First-principles data

With r2SCAN, we obtain for orthorhombic BaLaNO (Pca21) a band gap pressure coefficient of 18.1 meV/GPa, a theoretical volume deformation potential of the band gap aV of -1.06 eV and a bulk modulus of 58.6 GPa. Calculations on monoclinic BeNa2O4Si (P21/c) with r2SCAN yield a band gap pressure coefficient of 75.9 meV/GPa, a theoretical volume deformation potential of the band gap aV of -7.03 eV, a theoretical dE_g^dir/d ln V of -7.22 eV and a bulk modulus of 92.5 GPa. With r2SCAN, we obtain for Mg2ZnF6 (P-3m1) a band gap pressure coefficient of 40.0 meV/GPa, a theoretical volume deformation potential of the band gap aV of -2.93 eV, a theoretical dE_g^dir/d ln V of -2.98 eV and a bulk modulus of 73.4 GPa. With r2SCAN, we obtain for Zr6CCl14 (Cmce) a band gap pressure coefficient of -12.1 meV/GPa, a theoretical volume deformation potential of the band gap aV of 0.29 eV, a theoretical dE_g^dir/d ln V of 0.09 eV and a bulk modulus of 24.0 GPa. Calculations on SrFeN3 (Cmcm) with r2SCAN yield a band gap pressure coefficient of -26.5 meV/GPa, a theoretical volume deformation potential of the band gap aV of 2.26 eV, a theoretical dE_g^dir/d ln V of 0.71 eV, a relative change in magnetic moment per unit volumetric strain, (dM/M)/(dV/V) of 1.20 and a bulk modulus of 85.3 GPa. With r2SCAN, we obtain for orthorhombic CsOH·2H2O (Pca21) a band gap pressure coefficient of 233 meV/GPa, a theoretical volume deformation potential of the band gap aV of -5.05 eV, a theoretical dE_g^dir/d ln V of -5.08 eV and a bulk modulus of 21.6 GPa. Calculations on rhombohedral SmTe2Tl (R-3m) with r2SCAN+rVV10 (remark: 4f levels left out) yield a band gap pressure coefficient of -156 meV/GPa, a theoretical volume deformation potential of the band gap aV of 5.47 eV, a theoretical dE_g^dir/d ln V of 3.67 eV and a bulk modulus of 35.1 GPa. Calculations on RhSF (P3m1) with r2SCAN+rVV10 yield a band gap pressure coefficient of -66.0 meV/GPa, a theoretical volume deformation potential of the band gap aV of 2.84 eV, a theoretical dE_g^dir/d ln V of 0.83 eV and a bulk modulus of 43.0 GPa. With r2SCAN+rVV10, we obtain for monoclinic C11H11Br2N2Sb (P21/m) a band gap pressure coefficient of -33.2 meV/GPa, a theoretical volume deformation potential of the band gap aV of 0.35 eV, a theoretical dE_g^dir/d ln V of -0.14 eV and a bulk modulus of 10.7 GPa. Calculations on La4Ti5Si4O22 (C2/m) with r2SCAN+U yield a band gap pressure coefficient of -19.3 meV/GPa, a theoretical volume deformation potential of the band gap aV of 3.00 eV, a theoretical dE_g^dir/d ln V of 3.09 eV, a relative change in magnetic moment per unit volumetric strain, (dM/M)/(dV/V) of 0.43 and a bulk modulus of 155 GPa. With r2SCAN+U, we obtain for tetragonal CrMoO6V (P42nm) a band gap pressure coefficient of -6.8 meV/GPa, a theoretical volume deformation potential of the band gap aV of 1.68 eV, a theoretical dE_g^dir/d ln V of 2.11 eV, a relative change in magnetic moment per unit volumetric strain, (dM/M)/(dV/V) of 0.41 and a bulk modulus of 246 GPa. With r2SCAN, we obtain for rhombohedral Ba3Dy4O9 (R32) (remark: 4f levels left out) a band gap pressure coefficient of 24.7 meV/GPa, a theoretical volume deformation potential of the band gap aV of -2.79 eV, a theoretical dE_g^dir/d ln V of -2.79 eV and a bulk modulus of 113 GPa. With r2SCAN, we obtain for tetragonal CaGeLi2O4 (I-42m) a band gap pressure coefficient of 46.6 meV/GPa, a theoretical volume deformation potential of the band gap aV of -4.01 eV, a theoretical dE_g^dir/d ln V of -4.86 eV and a bulk modulus of 85.9 GPa. Calculations on orthorhombic N3NaSi2 (Cmc21) with r2SCAN yield a band gap pressure coefficient of 47.5 meV/GPa, a theoretical volume deformation potential of the band gap aV of -9.47 eV, a theoretical dE_g^dir/d ln V of -10.2 eV and a bulk modulus of 200 GPa. With r2SCAN, we obtain for cubic F6HfIn (Fm-3m) a band gap pressure coefficient of -32.4 meV/GPa, a theoretical volume deformation potential of the band gap aV of 1.94 eV, a theoretical dE_g^dir/d ln V of 1.19 eV, a relative change in magnetic moment per unit volumetric strain, (dM/M)/(dV/V) of 0.44 and a bulk modulus of 59.9 GPa. With r2SCAN, we obtain for h-InO3Tb (remark: 4f levels left out) a band gap pressure coefficient of 23.1 meV/GPa, a theoretical volume deformation potential of the band gap aV of -3.70 eV, a theoretical dE_g^dir/d ln V of -3.94 eV and a bulk modulus of 160 GPa. Calculations on BaBr2·2H2O (C2/c) with r2SCAN yield a band gap pressure coefficient of 120 meV/GPa, a theoretical volume deformation potential of the band gap aV of -3.35 eV, a theoretical dE_g^dir/d ln V of -3.35 eV and a bulk modulus of 27.9 GPa. Calculations on hexagonal CaLa4O13Si3 (P63) with r2SCAN yield a band gap pressure coefficient of 45.7 meV/GPa, a theoretical volume deformation potential of the band gap aV of -5.55 eV, a theoretical dE_g^dir/d ln V of -5.55 eV and a bulk modulus of 121 GPa. Calculations on orthorhombic AgCsF6Fe (Pnma) with r2SCAN+U yield a band gap pressure coefficient of 34.9 meV/GPa, a theoretical volume deformation potential of the band gap aV of -1.39 eV, a theoretical dE_g^dir/d ln V of -1.30 eV, a relative change in magnetic moment per unit volumetric strain, (dM/M)/(dV/V) of -0.09 and a bulk modulus of 39.7 GPa. With r2SCAN+rVV10, we obtain for NiC6N2H4Br2 (Pmc21) a band gap pressure coefficient of -109 meV/GPa, a theoretical volume deformation potential of the band gap aV of 1.73 eV, a theoretical dE_g^dir/d ln V of 1.00 eV, a relative change in magnetic moment per unit volumetric strain, (dM/M)/(dV/V) of 0.01 and a bulk modulus of 15.8 GPa. With r2SCAN+rVV10, we obtain for AuAlTe2 (Cc) a band gap pressure coefficient of -261 meV/GPa, a theoretical volume deformation potential of the band gap aV of 3.99 eV, a theoretical dE_g^dir/d ln V of 3.99 eV and a bulk modulus of 15.3 GPa. Experiment gives OSr (Fm-3m) a bulk modulus of 88 GPa (ultrasonic pulse-echo). With r2SCAN, we obtain for hexagonal OSr (P63/mmc) a band gap pressure coefficient of 1.5 meV/GPa, a theoretical volume deformation potential of the band gap aV of -0.14 eV, a theoretical dE_g^dir/d ln V of 0.27 eV and a bulk modulus of 92.1 GPa. Calculations on orthorhombic LuO3V (Pnma) with r2SCAN+U yield a band gap pressure coefficient of -10.5 meV/GPa, a theoretical volume deformation potential of the band gap aV of 2.13 eV, a theoretical dE_g^dir/d ln V of 2.02 eV, a relative change in magnetic moment per unit volumetric strain, (dM/M)/(dV/V) of 0.13 and a bulk modulus of 202 GPa. With r2SCAN, we obtain for hexagonal AsLi3 (P63/mmc) a band gap pressure coefficient of -38.8 meV/GPa, a theoretical volume deformation potential of the band gap aV of 1.43 eV, a theoretical dE_g^dir/d ln V of -4.36 eV and a bulk modulus of 36.8 GPa.